CaSnZr2O6 (space group P4/mmm) by PBE => V/N 14.4 Å3/atom
NiCd2ZnSe4 (space group Pm) by MACE-MPA-0 (machine-learned potential) => V/N 25.5 Å3/atom
Ga3NO3 (space group P63/m), biaxially strained by +1% in the (0001) plane by PBEsol => V/N 13.2 Å3/atom
K2NiO2 (space group I4/mmm), biaxially strained by -3% in the (001) plane by PBE+U => V/N 19.6 Å3/atom; vs observed: unstrained K2NiO2 (I4/mmm): volume = 20.06 Å³/atom (diffraction)
tetragonal SRO327, biaxially strained by -2.25% in the (100) plane by PET-OMat-S (machine-learned potential) => V/N 13.1 Å3/atom; vs observed: unstrained Sr3Ru2O7 (I4/mmm): volume = 12.96 Å³/atom (diffraction)
V2STe2 (space group P-6m2), NM calculation by PBEsol => V/N 21.1 Å3/atom
Cd3Zn2S3Se2 (space group R3m) by PBEsol => V/N 23.8 Å3/atom
4H-carborundum, biaxially strained by +1% in the (0001) plane by GFN1-xTB (tight binding) => V/N 11.5 Å3/atom; vs observed: unstrained SiC (R3m): volume = 10.33 Å³/atom (diffraction)